MgCN2 in R-3m by r²SCAN => a-axis length 3.256 Å, cell parameter along the c axis 14.13 Å; vs expt.: a = 3.273, c = 14.128 Å (powder X-ray diffraction)